Calculated properties

When tetragonal Al₉Hf₂Li (space group No. 123) is calculated with r²SCAN, the hyperbolic bandwidth is 0.00 eV and the ⟨ε_2^inter⟩ (800–2500 nm) is 40. When C14H11CdClN4S (space group P-1) is calculated with HSE, the theoretical bandgap energy is 2.97 eV. We ran r2SCAN+rVV10 on rhombohedral NH₄SnBr₃ (ammonium tin tribromide) (space group No. 146) and found that its volume is 21.9 Å3/atom. When KAc2US6 (space group R3) is calculated with r2SCAN+rVV10, the m(U) is 1.19 Bohr magnetons. When triclinic C₁₇H₁₆Br₂N₂ (space group No. 2) is calculated with r2SCAN+rVV10, the volume is 9.9 Å3/atom. We ran HSE on monoclinic C₈H₁₀K₄O₁₃ (space group No. 5) and found that its theoretical minimum direct band gap is 6.37 eV and its theoretical band-gap energy (incl. SOC) is 6.32 eV. We ran r2SCAN+U on trigonal HfMoO₆Ta (space group No. 163) and found that its ΔH_f is -3.02 eV/atom. When tetragonal Ag₂AsBaBi (space group No. 129) is calculated with r2SCAN+rVV10, the D(E_F) with spin-orbit interaction is 0.27 per eV per atom. When monoclinic Li₃Pu₂S₆Zr (space group No. 12) is calculated with HSE, the theoretical bandgap E_g for a single spin orientation is 3.19 eV. When orthorhombic O₆Pd₃Sn (space group No. 65) is calculated with r²SCAN, the mean Bader atomic volume of palladium is 14.2 Å3, the mean Bader atomic volume of tin is 10.8 Å3 and the mean Bader atomic volume of oxygen is 10.6 Å3. When MnH2C6O4S (space group C2/c) is calculated with r2SCAN+rVV10, the volume is 12.1 Å3/atom. Experiment gives it a volume of 12.57 Å³/atom (296 K, diffraction). When hexagonal BiInTl (space group No. 187) is calculated with r2SCAN+rVV10, the R(450 nm) is 75 %, the R(550 nm) is 64 %, the R(633 nm) is 64 % and the R(650 nm) is 65 %. When monoclinic CaLaN₄ (space group No. 5) is calculated with r²SCAN, the perceptual lightness L* is 81, the CIE a* is -4, the b* is 26 and the metric chroma C*_ab is 26. We ran r²SCAN on triclinic MgSi (space group No. 2) and found that its 3p-projected local density of states at the Fermi level per eV per silicon atom is 0.24. When hexagonal Nb₅OPt₃ (space group No. 193) is calculated with r²SCAN, the Nb 4d orbital occupancy per atom is 4.1, the centroid of the occupied Nb 4d PDOS (E_F = 0) is -2.64 eV, the Pt 5d orbital occupancy per atom is 8.7, the centroid of the occupied Pt 5d PDOS (E_F = 0) is -4.27 eV, the O 2p orbital occupancy per atom is 4.9 and the centroid of the occupied O 2p PDOS (E_F = 0) is -7.05 eV. When orthorhombic H₂PaTe (space group No. 59) is calculated with r²SCAN, the 6d-projected local density of states at the Fermi level per eV per protactinium atom is 0.041, the 5f-projected local density of states at the Fermi level per eV per protactinium atom is 0.30, the 1s-projected local density of states at the Fermi level per eV per hydrogen atom is 0.00, the 5s-projected local density of states at the Fermi level per eV per tellurium atom is 0.00 and the 5p-projected local density of states at the Fermi level per eV per tellurium atom is 0.006. We ran r²SCAN on CaV2O6 (space group P-31m) and found that its ΔH_f is -2.73 eV/atom. In experiments on CaV2O6 (C2/m), the formation enthalpy is -2.682 eV/atom (298 K, Kubaschewski's thermochemical tables). We ran HSE on monoclinic Cl₄CrNa (space group No. 15) and found that its highest Cr on-site moment magnitude within atom-centered spheres is 2.74 Bohr magnetons. We ran r²SCAN on Zn4V2O9 (space group P21) and found that its electron band mass is 4.30 m_0. When tetragonal AgO₂Y₂ (space group No. 139) is calculated with r²SCAN, the real part of the dielectric function at 633 nm is 1.6 and the ε″(633 nm) is 2.1. When orthorhombic LiNpO₈Sb₂ (space group No. 65) is calculated with r2SCAN shifted to the HSE06 gap, the n_a(589 nm) is 2.03, the refractive index along the b axis at 589 nm is 1.87 and the refractive index n_c at 589 nm is 2.07. We ran HSE on triclinic AgF₁₂Os₂ (space group No. 2) and found that its theoretical minimum direct band gap is 0.66 eV. When monoclinic O₈P₂SiSn (space group No. 12) is calculated with r2SCAN shifted to the HSE06 gap, the static refractive index n(0) is 1.81, the optical permittivity ε_opt is 3.27, the real part of the complex refractive index at 589 nm is 1.84, the Δn (long-wavelength limit) is 0.035, the birefringence at 589 nm is 0.035 and the Abbe value is 39. When monoclinic BiBr₈CsPb₂ (space group No. 10) is calculated with r2SCAN+rVV10, the energy above the convex hull is 91 meV atom⁻¹, the cohesive energy of the solid is 2.86 eV/atom, the volumetric mass density is 5.04 g/cm³ and the ΔH_f (incl. SOC) is -1.004 eV/atom. When rhombohedral La₈NS₃Se₄ (space group No. 166) is calculated with r2SCAN+rVV10, the D(E_F) is 0.45 per eV per atom. When LaAlUO6 (space group P-31c) is calculated with HSE, the theoretical bandgap energy is 3.74 eV. When orthorhombic IrScSn₂ (space group No. 63) is calculated with r²SCAN, the perceptual lightness L* is 78, the CIE a* is 2, the b* is 4 and the metric chroma C*_ab is 4. We ran r2SCAN+rVV10 on LiTl2CuTe2 (space group Ibam) and found that its ΔH_f is -0.44 eV/atom. When MgCo3FeO8 (space group C2/m) is calculated with r2SCAN+U, the elastic constant C11 is 319 GPa, the elastic constant C12 is 110 GPa, the elastic constant C13 is 49.3 GPa, the elastic constant C22 is 306 GPa, the elastic constant C23 is 53.2 GPa and the elastic constant C33 is 131 GPa. We ran r2SCAN+rVV10 shifted to the HSE06 gap on monoclinic Ba₂Te₄Zr (space group No. 11) and found that its refractive index n_c at 589 nm is 2.97, its refractive index n at 589 nm for polarisation normal to (100) is 3.05 and its refractive index along the b axis at 589 nm is 3.23. We ran r²SCAN on Ca3RuC4 (space group C2/m) and found that its bulk modulus B_0 is 75 GPa. We ran r²SCAN on rhombohedral In₃IrNa₃O₈ (space group No. 166) and found that its mean Bader atomic volume of sodium is 8.1 Å3, its mean Bader atomic volume of indium is 12.3 Å3, its mean Bader atomic volume of iridium is 12.5 Å3 and its mean Bader atomic volume of oxygen is 14.9 Å3.